First-principles data

Fe$_5$CoNi$_6$ (Immm) was studied in PET-OMat-S (machine-learned potential), where its bulk modulus equals 175 GPa. Within MS-PBEl, Co$_2$Pt (Cmcm) (-3.6% [100] uniaxial strain) is found to have a density of states within about 0.2 eV of the Fermi level of 0.690 states/eV per atom, a spin polarisation near the Fermi level of -61.05 % and a largest spin moment on one atom of 1.909 μB. Bi$_2$RuTiO$_6$ (R$\bar{3}$m) was studied in DFT (r2SCAN), where its formation energy equals -1.64 eV per atom. Within SevenNet-l3i5 (machine-learned potential), ScMnGe (I4/mmm) (remark: without LO-TO splitting) is found to have a highest zone-center phonon of 289 cm⁻¹. Within DFT (PBEsol), Ba3As2S8 (P-3m1) (-1.5% biaxial strain in the (0001) plane) is found to have an electron effective mass of 0.32 electron masses. Within MACE-MPA-0 (machine-learned potential), CoPt$_6$In (P4/mmm) ((001) plane strained biaxially by +1%, remaining dimensions unchanged) (remark: not the ground state) is found to have an energy relative to the unstrained cell of 4.251 meV/atom and a mean in-plane stress, positive in tension of 4.232 GPa. CaBi$_2$TiO$_6$ (R3) (16 GPa) was studied in DFT (r2SCAN) (remark: doubtful), where its hole mass (harmonic mean over directions) equals 0.966 m_e. MgCdY$_6$Zn$_4$ (P4/mmm) was studied in DFT (r2SCAN), where its bulk modulus equals 59 GPa. In the lab, UPd2Al3 (P6/mmm) shows a = 5.369, c = 4.19 Å (295 K, neutron powder diffraction). Within DFT (PBEsol), UPd2Al3 (P6/mmm, #191) (remark: not the ground state) is found to have a density of 8.625 g/cm³, a mean distance to the nearest neighbour of 2.674 Å, a lattice constant a of 5.315 Å, a lattice constant c of 4.185 Å and a mean distance from the Pd site to its 6 nearest neighbours of 2.595 Å. Within HSE03, LiAgAl2Se4 (I-42m) is found to have a volume of 23.8 Å³ per atom. body-centered cubic tantalum metal was studied in DFT (PBEsol), where its density of states within about 0.2 eV of the Fermi level equals 1.334 states/eV per atom and its mean Fermi velocity equals 6.037 10⁵ m/s. Within rev-vdW-DF2, MoReS4 (P-6m2) is found to have a density of 6.429 g/cm³, a mean distance to the nearest neighbour of 2.408 Å, a lattice constant a of 3.175 Å, a lattice constant c of 12.15 Å and a mean distance from the S site to its 3 nearest neighbours of 2.408 Å.